Computed values

Ba₂Au₃ (R3̄m) by HSE => volume 32.8 Å³/atom
Cs₂SrH₄ (I4/mmm) by revTPSS => volume 26.1 Å³/atom
InSbS₃ (Pnma) by GGA-PBEsol => volume 23.2 Å³/atom
double perovskite NaLa₂TaO₆ by r²SCAN => volume 13.9 Å³/atom
MgV₂Te₄ (C2/m) by SevenNet-l3i5 (machine-learned potential) => volume 25.7 Å³/atom
V₄Ni (C2/m), +3% biaxial strain parallel to (001) by GGA-PBEsol => volume 12.7 Å³/atom
CaInN (P4/nmm) by optB88-vdW => volume 18.6 Å³/atom
Ba₂HFI₂ (P4̄m2) by optPBE-vdW => volume 29.5 Å³/atom
Sn₂Si₃C₃ (Pm) by r²SCAN => volume 15.1 Å³/atom
LaNi₄Zn₂ (I4/mmm) by r²SCAN => volume 14.1 Å³/atom
Nb₄Au (I4/m) by GGA-PBEsol => volume 17.4 Å³/atom
In₂Al₂N₃Sb (Pm), +3% biaxial strain parallel to (100) by r²SCAN => volume 17.3 Å³/atom
Au₃In (P6₃/mmc) by r²SCAN => volume 18.4 Å³/atom; vs experiment: Au3In (Pmmn): volume 17.98 Å³/atom (diffraction)
YSc2InN4 (I4/mmm), -1% uniaxial strain along [110] by r²SCAN => volume 12.6 Å³/atom
ScZrRuPt (F4̄3m), -1% biaxial strain parallel to (001) by r²SCAN => volume 17.5 Å³/atom
fluorite-type lutetium dihydride (Fm3̄m) by vdW-DF2 => volume 11.1 Å³/atom; vs experiment: volume 10.62 Å³/atom (diffraction)